LiMg2ReN4 (Pmn2_1) by PBE → volume per atom 13 Å3/atom
NaCaAs (P-62m) by HSE06 → computed band gap 1.6 eV
ZnTaO3F (Amm2), gap: HSE06 by the Bethe-Salpeter equation (on r2SCAN's bands) → BSE binding energy of the lowest singlet exciton 0.947 eV, energy of the first bright exciton relative to the lowest singlet exciton 460 meV, total oscillator strength of the lowest bright exciton 1.02 per nm³, first bright exciton's oscillator strength in its most strongly absorbed polarisation 3.1 per nm³, singlet–triplet exchange splitting of the lowest exciton 56.9 meV
EuBrCl (Pnma) by PBE → ΔEf -2.2 eV atom⁻¹
NiIrZnGa (F-43m) by r2SCAN → net magnetization 0.0 Bohr magnetons per atom
K4Zr3Sn2S10 (P-1) by r2SCAN+rVV10 → net magnetization 0.0 Bohr magnetons per atom
Hf9Re4Fe (P6_3/mmc) by r2SCAN (remark: the magnetic order is undecided) → maximum local magnetic moment 0.32 μ_B, μ0M 0.00 T, spin polarization ratio at the Fermi energy (absolute value) 0.0 %, energetic preference for ferromagnetism over the lowest-lying alternative ordering 0.0 meV per magnetic atom
Pt4Se3Br2 (I-4m2) by r2SCAN+rVV10 → volume per atom 23 Å3/atom
Li2CoFe3O6 (C2/m) by HSE06 → Eg^HSE06 1.33 eV
ZrCl3 (zirconium trichloride) (Cmcm) by r2SCAN+D4 → ΔEf -2.1 eV atom⁻¹; vs expt.: ZrCl3 (phase not stated): formation enthalpy -178.6 kcal/mol (298 K)
Sc3Al2N4 (P-3m1) by r2SCAN → D_calc 3.97 g/cm^3, decomposition energy ΔEd (compound minus competing phases) 137 meV atom⁻¹, cohesive energy 5.97 eV atom⁻¹, density of states at the Fermi energy 0.19 per eV per atom
CuMn2F6 (P-1) by r2SCAN+U → computed band gap 1.0 eV
KLaTe2 (R-3m) by PBE → volume per atom 40 Å3/atom; vs expt.: volume 38.36 Å³/atom (diffraction)
KCu2Au3 (P6/mmm) by r2SCAN → ΔEf -0.1 eV atom⁻¹
K2HgPdF6 (Fm-3m) by r2SCAN → ΔEf -2.1 eV atom⁻¹
Rh3Sb4 (C2/m) by PBE → D_calc 8.99 g/cm^3, decomposition energy ΔEd (compound minus competing phases) 44 meV atom⁻¹, cohesive energy 4.41 eV atom⁻¹, density of states at the Fermi energy 0.46 per eV per atom
tetragonal chromium monoboride (I4_1/amd) by r2SCAN → maximum local magnetic moment 0.45 μ_B, μ0M 0.00 T, spin polarization ratio at the Fermi energy (absolute value) 0.0 %, energetic preference for ferromagnetism over the lowest-lying alternative ordering -1.9 meV per magnetic atom
Ti4NiBe (P4/mmm) by r2SCAN+rVV10 → volume per atom 14 Å3/atom
BaCo4O8 (C2/m) by r2SCAN → computed band gap 0.3 eV
FeClF (P42/mmc) by r2SCAN+U → computed minimum vertical gap between the valence and conduction bands 3.74 eV
SrCuCrF7 (C2/c) by r2SCAN → largest altermagnetic splitting between spin-up and spin-down bands 0.29 eV, avg. altermagnetic splitting ΔE_avg 0.053 eV, energy of the lowest non-altermagnetic order relative to the lowest altermagnetic order 0.3 meV per magnetic atom
PrRhIn (P-62m), no spin by PBE → bulk modulus B0 89 GPa
NaMnAs (P-62m) by r2SCAN → ΔEf -0.5 eV atom⁻¹
CsBiTe2 (P-3m1) by r2SCAN+rVV10 → rigidity modulus 15 GPa, Young's modulus of elasticity 37 GPa
Ba2LaPuO6 (Fm-3m) by r2SCAN → maximum local magnetic moment 2.79 μ_B, μ0M 0.00 T, energetic preference for ferromagnetism over the lowest-lying alternative ordering -2 meV per magnetic atom
Ga2SeS2 (R3m) by r2SCAN+rVV10 → volume per atom 21 Å3/atom
AgSbO3 (silver antimonate) (C2/m) by r2SCAN → ΔEf -1.1 eV atom⁻¹
AgMn2FeSe4 (I-42m) by r2SCAN → ΔEf -0.6 eV atom⁻¹
Ca4SeS3 (Pm-3m) by r2SCAN+rVV10 → computed band gap 2.7 eV
Rb2SnO2 (P2_12_12_1) by PBE → computed band gap 2.2 eV
CaNiSi (Imm2) by r2SCAN → net magnetization 0.0 Bohr magnetons per atom
CsNa11Th6F36 (R3) by r2SCAN → rigidity modulus 14.6 GPa, Young's modulus of elasticity 39 GPa